{"formula": "cubic RaPbO3", "sg": "Pm-3m", "xc": "r2SCAN meta-GGA", "cell volume per atom [Å³/atom]": 16.4}
{"formula": "monoclinic lithium nickel oxide (LiNiO2)", "sg": "C2/m", "xc": "r²SCAN+U", "remark": "the magnetic order is undecided", "magnetic moment [μ_B/atom]": 0.08}
{"formula": "RbKTe2", "sg": "P-62m", "xc": "r²SCAN+rVV10", "calculated EP at the smallest direct gap [eV]": 0.05}
{"formula": "rhombohedral nickel metasilicate (NiSiO3)", "sg": "R-3", "xc": "r²SCAN+U", "cell volume per atom [Å³/atom]": 8.7}
{"formula": "FeAlN2", "sg": "P-4m2", "xc": "hybrid HSE06, at 300 K with vibrations", "mean atomic volume at 300 K from the HSE06 hybrid functional with lattice vibrations included [Å³/atom]": 10.98}
{"formula": "orthorhombic HgZn2AsI3", "sg": "Pmm2", "xc": "r²SCAN+rVV10", "formation energy from the elements [eV/atom]": -0.41}
{"formula": "trigonal MgAs2O6", "sg": "P-31m", "case": "temperature: 300", "xc": "Boltzmann equation in r²SCAN", "average lattice thermal conductivity at 300 K from the Boltzmann transport equation with r2SCAN [W m-1 K-1]": 19.67, "minimum principal component of κph(300 K) from the BTE at the r²SCAN level [W m-1 K-1]": 9.38, "ratio of largest to smallest principal lattice thermal conductivity at 300 K from the phonon Boltzmann equation at the r²SCAN level": 2.64, "mean ratio of phonon line width to phonon frequency at 300 K (DFT-BTE, r2SCAN) [%]": 0.89, "off-diagonal fraction κOD/κL at 300 K (BTE, r2SCAN) [%]": 1.44}
{"formula": "rhombohedral Ba6HgMn4O15", "sg": "R32", "xc": "r²SCAN+U", "cell volume per atom [Å³/atom]": 14.7}
{"formula": "cubic AlTi2O4", "sg": "Fd-3m", "xc": "DFT (PBEsol)", "modulus of rigidity (G) [GPa]": 76, "elastic modulus [GPa]": 205}
{"formula": "Ir2Si3Te", "sg": "P21", "xc": "HSEsol", "magnetic moment [μ_B/atom]": 0.00}
{"formula": "K14Mg13ZnH16F26", "sg": "P-42m", "xc": "r2SCAN meta-GGA", "magnetic moment [μ_B/atom]": 0.00}
{"formula": "monoclinic TiNbO3N", "sg": "P21", "xc": "r2SCAN meta-GGA", "compression modulus [GPa]": 216}
{"formula": "cubic HoMgRuH6", "sg": "F-43m", "xc": "r²SCAN with the coupling to phonons", "r2SCAN Sommerfeld coefficient [mJ/(mol K²)]": 13.23}
{"formula": "MnAl6C4", "sg": "P-3m1", "case": "(10-10) surface", "xc": "r2SCAN meta-GGA", "surface energy σ [J/m^2]": 1.48}
{"formula": "monoclinic Cs6Sr2Si2S8IBr", "sg": "P21", "xc": "r2SCAN meta-GGA", "calculated band-gap energy [eV]": 3.65}
{"formula": "HfZrNbAl", "sg": "Amm2", "xc": "r2SCAN meta-GGA", "modulus of rigidity (G) [GPa]": 46, "elastic modulus [GPa]": 122}
{"formula": "orthorhombic CuGeO3", "sg": "Pmma", "xc": "r²SCAN+U", "cell volume per atom [Å³/atom]": 12.1, "expt.": "volume 11.98 Å³/atom (diffraction)"}
{"formula": "rhombohedral WTe3O12", "sg": "R-3", "case": "temperature: 300", "xc": "HSE06 hybrid DFT", "κL along the highest-κL direction (BTE, HSE06, 300 K) [W m-1 K-1]": 37.02, "direction-averaged LTC in the isotopically pure limit at 300 K (phonon BTE at the HSE06 level) [W m-1 K-1]": 29.27, "proportion of heat-carrying phonon scattering due to 4-phonon interactions at 300 K (Peierls-Boltzmann equation, HSE06 hybrid functional) [%]": 3.0, "Λ at κ_cum/κL = 0.5 (HSE06 phonon BTE, 300 K) [nm]": 70.1, "lattice thermal conductivity κa at 300 K (Boltzmann transport, HSE06 hybrid functional) [W m-1 K-1]": 24.74, "HSE06-BTE κl ∥ b at 300 K [W m-1 K-1]": 24.74}
{"formula": "orthorhombic Cs3NiO3", "sg": "Pbca", "xc": "r²SCAN+U", "remark": "the magnetic order is undecided", "magnetic moment [μ_B/atom]": 0.00}
{"formula": "tetragonal ytterbium orthovanadate (YbVO4)", "sg": "I41/amd", "xc": "r2SCAN meta-GGA", "r2SCAN BTE mean free path Λ50 at 50% thermal conductivity accumulation at 300 K [nm]": 19.6, "four-phonon scattering rate of heat-carrying phonons normalized to their total rate at 300 K (Boltzmann equation, r2SCAN functional) [%]": 12.9}
{"formula": "orthorhombic FeGeSi (110)", "sg": "Cmce", "case": "ISPIN = 1", "xc": "r2SCAN meta-GGA", "surface energy σ [J/m^2]": 1.43}
{"formula": "hexagonal Be4Sn2O7", "sg": "P63mc", "case": "temperature: 300", "xc": "Boltzmann equation in PET-MAD, on a structure that the potential relaxed and DFT didn't", "Tr(κL)/3 at 300 K (BTE, ML interatomic potential) [W m-1 K-1]": 7.08, "lattice thermal conductivity along the most conductive direction at 300 K from the Boltzmann transport equation with a machine-learned potential [W m-1 K-1]": 7.10, "lowest directional lattice thermal conductivity at 300 K from the Boltzmann transport equation with a machine-learning interatomic potential [W m-1 K-1]": 7.07, "ratio of maximum to minimum directional lattice thermal conductivity at 300 K from the Boltzmann transport equation with a machine learning interatomic potential": 1.00, "isotopically pure mean κL at 300 K (MLIP, BTE) [W m-1 K-1]": 7.27, "avg. phonon linewidth/frequency (300 K, BTE, ML potential) [%]": 1.46}
{"formula": "orthorhombic Fe3Te", "sg": "Pmmn", "xc": "r2SCAN meta-GGA", "compression modulus [GPa]": 39}
{"formula": "monoclinic TiWO4 (11-1)", "sg": "P21/c", "xc": "r²SCAN+rVV10", "electron work function [eV]": 4.37}
{"formula": "monoclinic hexaindium heptasulfide (In6S7)", "sg": "P21/m", "xc": "r2SCAN meta-GGA", "magnetic moment [μ_B/atom]": 0.00}
{"formula": "monoclinic strontium chlorate (Sr(ClO3)2)", "sg": "P21", "xc": "r2SCAN meta-GGA", "high-frequency dielectric constant ε∞": 2.45, "lowest optical phonon frequency at Γ [cm⁻¹]": 34, "highest optical phonon frequency for q → 0 including the nonanalytic term [cm⁻¹]": 1059}
{"formula": "tetragonal KTeO3", "sg": "I4", "xc": "HSE06 hybrid DFT", "calculated smallest direct gap [eV]": 2.61}
{"formula": "monoclinic Pb2WO5 (11-1)", "sg": "C2/m", "xc": "r²SCAN+U", "E_vac − E_VBM [eV]": 5.72}
{"formula": "Li8InGa7Te16", "sg": "P2", "xc": "Meep, on r²SCAN+rVV10 with the gap of HSE06", "WGP extinction ratio at 248 nm [dB]": 62.0, "TM transmittance of the wire-grid polarizer at 248 nm [%]": 41}
{"formula": "monoclinic mercuric iodate (Hg(IO3)2)", "sg": "P21", "xc": "r²SCAN+rVV10", "dn_avg/dP [10⁻³ per GPa]": 49.54, "maximum stress-optic coefficient [per TPa]": 31.27, "maximum acousto-optic figure of merit M2 for longitudinal waves [10⁻¹⁵ s³/kg]": 157.60, "largest Brillouin scattering figure of merit n⁷p²/ρv [10⁻⁹ m² s/kg]": 1248.6}
{"formula": "rhombohedral Ba4YBi2TaO12", "sg": "R3", "xc": "HSE06 hybrid DFT", "calculated band-gap energy [eV]": 2.47}
{"formula": "ZnCN2", "sg": "Cmc21", "xc": "r2SCAN meta-GGA", "cell volume per atom [Å³/atom]": 13.1, "expt.": "ZnCN2 (I-42d): volume 13.16 Å³/atom (293 K, diffraction)"}